[MACE-MPA-0 (machine-learned potential)] Al4Ta3NbO16 (Immm): polycrystalline shear modulus in the Voigt-Reuss-Hill approximation = 108.7 GPa, VRH-averaged elastic modulus E = 276.3 GPa, highest zone-center phonon frequency of the computed cell = 796.8 cm^-1, energy relative to the composition-weighted average of AlNbO₄ and AlTaO₄ in their Cmmm forms = -0.229 meV/atom, polycrystalline Poisson's ratio ν (Hill average) = 0.270, polycrystalline longitudinal sound velocity = 7.290 km s⁻¹
[PBE] beta-Si3N4 (P63/m), neutral N-on-Si antisite, 28-atom cell: mean outward NN displacement Δr around the defect = -0.025 Å, largest host-atom relaxation distance = 0.229 Å
[r2SCAN+rVV10] β-ThCl₄(110) surface, 11.9 Å film: computed direct gap E_g,dir = 4.111 eV
[LDA] ordered Ge₀.₅Si₀.₅O₂(110) surface (I4₁md), 4.3 Å film: VBM depth below vacuum = 8.99 eV
[LDA] ZrHf3O8 (P2/m), neutral O vacancy (site 2 of 4), 24-atom cell, from the pure elements: defect formation energy = 7.54 eV
[r2SCAN] Fe₂Ni(010) surface (Immm), 6.8 Å film (remark: doubtful: it includes the strain energy of another functional's geometry): E_surf = 2.53 J/m²
[RPBE] HfO2 (P42/nmc), (100) surface, 8.9 Å film: E_vac − E_CBM = 1.66 eV [measured: HfO2 (phase not stated): electron affinity 2.7 eV]
[PBEsol] ordered Ge₂.₅Si₀.₅N₄ (Pm): cell parameter a = 7.973 Å, unit-cell edge length b = 3.054 Å, length of lattice vector c = 7.988 Å
[MACE-MPA-0 (machine-learned potential)] SnHfS3 (Pnma): mean atomic volume = 24.7 Å³ per atom [measured: volume 23.42 Å³/atom (diffraction)]
[PBEsol] rock-salt ZrN(110) surface, 8.1 Å film (remark: doubtful: it includes the strain energy of another functional's geometry): E_surf = 2.90 J/m²
[LAK] ordered Mg₀.₅Cd₀.₅S (R3̄m), neutral vacant Mg site, 28-atom cell, from the pure elements (remark: doubtful: it includes the strain energy of another functional's geometry): defect formation energy = 5.50 eV
[HSE06@PBE] zinc-blende BP(110) surface (F4̄3m), 11.3 Å film: computed direct gap E_g,dir = 1.998 eV [measured: BP (F-43m): smallest direct gap 4.25 eV (film, photo- and electroreflectance)]
[LDA] SnGeS2 (Cm), (010) surface, 7.9 Å film (remark: doubtful: it includes the strain energy of another functional's geometry): E_surf = 0.36 J/m²
[WC] TiNbO₄(100) surface (I4̄m2), 5.9 Å film: net magnetic moment μ = 0.05 μ_B/atom
[LDA] B2 NiAl(110) surface (Pm3̄m), 6.1 Å film: electronic density of states near the Fermi level (within about 0.2 eV) = 0.501 states/eV per atom
[PBE] ordered In₀.₂Ga₀.₈Sb(112̄0) surface (R3m), 4.5 Å film: E_vac − E_CBM = 3.87 eV